First-principles data

CaScLiS₃ (C2/m, no. 12) was studied in HSE, where its calculated electronic band gap equals 2.2 eV. Cu₂AgZn (P4/mmm, no. 123) was studied in r²SCAN (remark: doubtful), where its ħω_p,ab equals 8.944 eV, its direction-averaged resistivity scaling figure of merit (ρ0λ) equals 7.830 10⁻¹⁶ Ω m² and its ρλ figure of merit for basal-plane transport equals 7.407 10⁻¹⁶ Ω m². Hf₂TaTi₃N₆ (R32, no. 155) was studied in SevenNet-l3i5 (machine-learned potential), where its wavenumber of the lowest-lying optical phonon at the Brillouin zone centre (negative if imaginary) equals 89.94 cm-1. Within r²SCAN+D3(BJ), BiSbSe₃ (P2/m, no. 10) is found to have a mh* (harmonic average over directions) of 0.251 m_e, a maximum phonon frequency at Γ (simulation cell) of 198.7 cm-1 and an alloy formation enthalpy from the R3̄m parent compounds Bi₂Se₃ and Sb₂Se₃ of 1.154 meV atom⁻¹. Rb₃AlGa₂Bi₃H₃ (R3, no. 146) was studied in HSE, where its volume equals 28 Å³/atom. Within r²SCAN, InGa₃Al₂As₆ (P3m1, no. 156) is found to have a wavenumber of the lowest-lying optical phonon at the Brillouin zone centre (negative if imaginary) of 36.28 cm-1, a direction-averaged lattice contribution to the thermal conductivity at 300 K of 22.12 W/m-K, a lattice thermal conductivity perpendicular to the c axis at 300 K of 26.94 W/m-K and a κl,avg (300 K, no isotope scattering) of 22.40 W/m-K. Zr₃ZnPtNiAl₃ (P6̄, no. 174) was studied in r²SCAN, where its heat of formation equals -0.8 eV/atom. Mg₄Mn₃RuAl₄ (Immm, no. 71) was studied in GGA-PBEsol, where its mean density of states in a window of roughly ±0.4 eV centred on EF equals 0.673 states/eV per atom, its DOS spin polarization near EF equals -40.66 %, its modulus of rigidity (Hill average) equals 48.80 GPa, its polycrystalline Young's modulus (Hill) equals 119.9 GPa, its maximum phonon frequency at Γ (simulation cell) equals 388.4 cm-1 and its largest single-site spin moment (m_max) equals 2.813 μB. Within HSE, La2CuGe (Fm-3m) is found to have a volume of 26 Å³/atom. In the lab, Al2Te3 (hexagonal, P63mc) shows a band gap of 2.3 eV. Within HSE, Al2Te3 (I41md) is found to have a calculated smallest valence-to-conduction band gap at the same k-point of 2.699 eV. Ti₂TaAl₃ (P2/m, no. 10) was studied in HSE12+SOC, where its calculated electronic band gap equals 0.0 eV. Within AM05, Mg₃ZnO₄ (P4/mmm, no. 123) is found to have a calculated smallest valence-to-conduction band gap at the same k-point of 3.431 eV. Zr₂Nb₂Pd (I4/mmm, no. 139) was studied in HSE, where its mean density of states in a window of roughly ±0.2 eV centred on EF equals 0.794 states/eV per atom. Within GGA-PBEsol, LaZnSi (P4/nmm, no. 129) is found to have a mean density of states in a window of roughly ±0.2 eV centred on EF of 0.926 states/eV per atom, a modulus of rigidity (Hill average) of 22.75 GPa, a polycrystalline Young's modulus (Hill) of 60.14 GPa, a single-crystal elastic constant C11 of 77.69 GPa, a single-crystal elastic constant C12 of 36.55 GPa and a single-crystal elastic constant C13 of 47.79 GPa. In experiments on unstrained CaMoO4 (I41/a), the volume is 12.99 Å³/atom (298 K, diffraction). scheelite-type CaMoO₄ (-1% biaxial strain in the (001) plane) was studied in DFT-LDA, where its volume equals 12 Å³/atom. Within GGA-PBEsol, MgCN2 (P63/mmc) (+1.5% shear strain between [1-100] and [11-20]) is found to have a strain energy of 0.388 meV atom⁻¹ and a shear component of the stress tensor of 0.768 GPa.